Computed values

When ordered InP<sub>0.75</sub>As<sub>0.25</sub> (space group #24) is calculated with DFT (PBE), the shear modulus (VRH average) is 29.63 GPa and the Young's modulus (Voigt–Reuss–Hill average) is 75.68 GPa.

We ran PBE0@PBE on the neutral Ta self-interstitial (Ta<sub>i</sub>) in yttrium lutetium tantalum oxide YLuTa<sub>2</sub>O<sub>8</sub> (space group #5) (24-site supercell) and found that its calculated largest E<sub>g</sub> near the Fermi energy is 3.453 eV, its calculated ε(lowest unoccupied) − ε(highest occupied) is 1.839 eV, its cell spin magnetic moment is 1 μ_B and its largest local magnetic moment (spin contribution) is 0.331 μ_B.

We ran DFT (LDA) on a sheet of B4N3P (space group R-3m) (2 layers) and found that its electron affinity is 3.50 eV.

When CsErSe4 (space group P4/nbm) is calculated with MACE-MPA-0 (machine-learned potential) (remark: not the ground state), the bulk modulus B<sub>0</sub> is 38 GPa.

We ran DFT (PBE) on InGa2AlO6 (space group R3) and found that its density ρ is 5.961 g/cm3, its mean NN distance is 1.956 Å, its a-axis lattice constant is 5.132 Å, its lattice parameter c is 13.82 Å, its mean interatomic distance between indium and its 6 nearest neighbouring atoms is 2.198 Å and its mean interatomic distance between gallium and its 6 nearest neighbouring atoms is 2.050 Å.

We ran DFT (PBEsol) on ordered In<sub>0.75</sub>Ga<sub>0.25</sub>P<sub>0.75</sub>As<sub>0.25</sub> (space group #1) and found that its volume per atom is 24.7 Å³ per atom.

When the lithium copper bromide LiCuBr<sub>2</sub> (space group #115) is calculated with PBE+D3(BJ), the calculated minimum direct energy gap is 1.842 eV.

We ran MACE-MPA-0+D3(BJ) (machine-learned potential) on Nb substituting for W (next to 6 S) in WSSe (space group P-6m2) (1 in 8) and found that its substitution energy E<sub>sub</sub> is -0.58 eV.

We ran DFT (PBEsol) on a neutral vacant Al site (Va<sub>Al</sub>) (site 1 of 3) in scandium aluminum oxide ScAl<sub>3</sub>O<sub>6</sub> (space group #146) (40-site supercell) and found that its cell spin magnetic moment is 3 μ_B and its largest local magnetic moment (spin contribution) is 0.363 μ_B.

We ran MACE-MPA-0 (machine-learned potential) on ordered NaGaSi<sub>1.5</sub>Ge<sub>0.5</sub>O<sub>6</sub> (space group #1) and found that its polycrystalline transverse sound velocity is 3.854 km s⁻¹ and its Debye characteristic temperature from elastic data is 570.9 K.

We ran LDA+U on VOCl (space group #59) (ε<sub>biaxial</sub> = +1.5%, strain plane (001)) and found that its largest local magnetic moment (spin contribution) is 1.900 μ_B. As measured, VOCl (Pmmn) has an ordered moment of 1.3 μB (for V, roughly, at 2 K, by neutron diffraction, on a powder).

When SnGe<sub>2</sub>N<sub>4</sub> (space group #11) is calculated with revPBE, the calculated E<sub>gap</sub> is 1.23 eV.

When a neutral Ga-on-Al antisite (Ga<sub>Al</sub>) (site 1 of 3) in ordered Ga<sub>0.4</sub>Al<sub>0.6</sub>Sb (space group #8) (30-site supercell) is calculated with HSE06@PBE, the calculated largest E<sub>g</sub> near the Fermi energy is 1.105 eV and the calculated ε(lowest unoccupied) − ε(highest occupied) is 1.105 eV.

We ran DFT (PBE) on the (100) surface of orthorhombic MgGeN<sub>2</sub> (d<sub>slab</sub> = 5.6 Å) and found that its valence band maximum below the vacuum level is 4.93 eV.

When an atomically thin sheet of Zr<sub>2</sub>PtSe<sub>2</sub>S<sub>4</sub> is calculated with DFT (r2SCAN), the m<sub>h</sub>* (harmonic average over directions) is 0.453 mₑ and the alloy formation energy referenced to the corresponding Zr<sub>3</sub>Se<sub>2</sub>S<sub>4</sub> and Pt<sub>3</sub>Se<sub>2</sub>S<sub>4</sub> sheets is 82.32 meV/atom.

When the (001) surface of diamond-cubic Ge (space group Fd-3m) (10.0 Å film, hydrogen-capped) is calculated with DFT (PBEsol), the valence band maximum below the vacuum level is 4.71 eV.